Computed values

Q: What does DFT (PBEsol) give for SnGeO4 (I41md) (+3% biaxial strain in the (001) plane)?
A: The calculated bandgap energy is 0.9 eV.

Task: estimate the GW (G0W0 from PBEsol) result for WO3 (P4/nmm).
Answer: calculated bandgap energy 1.2 eV
Experiment gives WO3 (P21/c) a band gap of 2.6 eV.

Task: estimate the DFT (PBEsol) result for SnSO4 (Pnma, #62).
Answer: calculated bandgap energy 3.9 eV

Task: estimate the r2SCAN meta-GGA result for PtNiCu2Al4 (Pmmm, #47) (under biaxial strain of +2% in the (001) plane, other dimensions fixed).
Answer: calculated bandgap energy 0.0 eV

Task: estimate the DFT (PBE) result for marcasite-type OsAs2 (under biaxial strain of +1.5% in the (010) plane, other dimensions fixed).
Answer: calculated bandgap energy 0.5 eV
Experiment gives unstrained OsAs2 (Pnnm) an optical gap of 0.9 eV (298 K, diffuse reflectance).

Q: What does PBE0@PBE give for Cs2TaNbO6 (P4/mmm, #123)?
A: The calculated bandgap energy is 3.8 eV.

Task: estimate the GLLB-SC result for ordered Cd0.25Zn0.75O (P3m1, #156).
Answer: calculated bandgap energy 1.4 eV
Experimentally, Cd0.25Zn0.75O (alloy, P63mc) has a band gap of 2.46 eV (film, near-band-edge luminescence).

Q: What does DFT (PBE) give for MgS (P3m1, #156) (+2% biaxial strain parallel to (0001))?
A: The calculated bandgap energy is 3.1 eV.

Task: estimate the HSEsol result for MnMoN2 (P-6m2, #187) (+2% biaxial strain parallel to (11-20)).
Answer: calculated bandgap energy 0.0 eV

Q: What does DFT (PBE) give for MgZn5O6 (P3m1, #156) (-1% biaxial strain parallel to (0001))?
A: The calculated bandgap energy is 1.0 eV.

Q: What does HSE06@PBE give for wurtzite CdSe?
A: The calculated bandgap energy is 1.5 eV.
In the lab, it shows a band gap of 1.74 eV (300 K).

Q: What does r2SCAN meta-GGA give for VTaO4 (I-4m2, #119) (ferromagnetic (110) planes stacked antiferromagnetically)?
A: The calculated bandgap energy is 0.0 eV.

Q: What does PBE0@PBE give for zinc-blende Si0.5Ge0.5 (F-43m, #216) (+0.75% biaxial strain parallel to (001))?
A: The calculated bandgap energy is 1.6 eV.
Experimentally, Si0.5Ge0.5 (alloy, amorphous) has an optical gap of 1.45 eV (film, hydrogenated a-Si,Ge:H, about 50 at.% Ge, glow discharge, Tauc plot).

Task: estimate the HSE06@PBE result for MgCd2HgTe4 (Pm, #6).
Answer: calculated bandgap energy 1.4 eV

Q: What does DFT (PBEsol) give for AlWCo6 (P4/mmm)?
A: The calculated bandgap energy is 0.0 eV.

Q: What does DFT (PBE) give for BaNi2GeAs (C2/m, #12) (uniaxial [010] strain of +2%)?
A: The calculated bandgap energy is 0.0 eV.

Q: What does HSE06 hybrid DFT give for VS2 (Pa-3, #205)?
A: The calculated bandgap energy is 1.7 eV.

Q: What does HSE06@PBE give for ordered AlSb0.75P0.25 (P-43m, #215)?
A: The calculated bandgap energy is 1.5 eV.

Task: estimate the DFT (PBE) result for AuAg3 (Pmmn, #59) (uniaxial [010] strain of +2.4%).
Answer: calculated bandgap energy 0.0 eV

Task: estimate the HSE06 hybrid DFT result for NaBiSn2O6 (P4mm, #99).
Answer: calculated bandgap energy 2.7 eV

Q: What does revPBE+D3(BJ) give for In8Te2Se3S3 (P3m1)?
A: The calculated bandgap energy is 0.2 eV.

Q: What does PBE+D3(BJ) give for Mo3ReS8 (Pm, #6) (under biaxial strain of +1.6% in the (001) plane, other dimensions fixed)?
A: The calculated bandgap energy is 0.0 eV.

Task: estimate the revPBE result for Ba2ScTaO6 (P4/mmm) (+1.5% biaxial strain in the (110) plane).
Answer: calculated bandgap energy 1.2 eV
In the lab, unstrained Ba2ScTaO6 (Fm-3m) shows a band gap of 4.66 eV (powder, diffuse reflectance).

Q: What does DFT (PBE) give for KLiHI (P4mm, #99) (under biaxial strain of +3% in the (100) plane, other dimensions fixed)?
A: The calculated bandgap energy is 3.7 eV.

Task: estimate the HSE06 hybrid DFT result for cubic double perovskite Pb2MgWO6.
Answer: calculated bandgap energy 3.6 eV

Task: estimate the DFT (PBE) result for AlInO3 (R-3c, #167) (at the lattice parameters of ScInO3).
Answer: calculated bandgap energy 1.0 eV

Task: estimate the HSE06 hybrid DFT result for Hf2SnSiO8 (Cmm2, #35).
Answer: calculated bandgap energy 4.4 eV

Q: What does HSE06 hybrid DFT give for SrPbAsI (Pmm2, #25)?
A: The calculated bandgap energy is 0.6 eV.

Task: estimate the HSE06 hybrid DFT result for Cd2STe (P3m1) (-0.5% uniaxial strain along [11-20]).
Answer: calculated bandgap energy 0.8 eV

Task: estimate the r²SCANh result for rock-salt CdO.
Answer: calculated bandgap energy 0.8 eV
As measured, CdO (Fm-3m) has a band gap of 0.84 eV (100 K, thermoreflectance).

Q: What does DFT (PBE) give for ordered Hf0.25Zr0.75O2 (Pmm2, #25) (under biaxial strain of +1.5% in the (010) plane, other dimensions fixed)?
A: The calculated bandgap energy is 4.1 eV.

Task: estimate the DFT (PBEsol) result for ordered TiSi0.5Ge0.5 (Pmmm, #47) (-1% biaxial strain parallel to (001)).
Answer: calculated bandgap energy 0.0 eV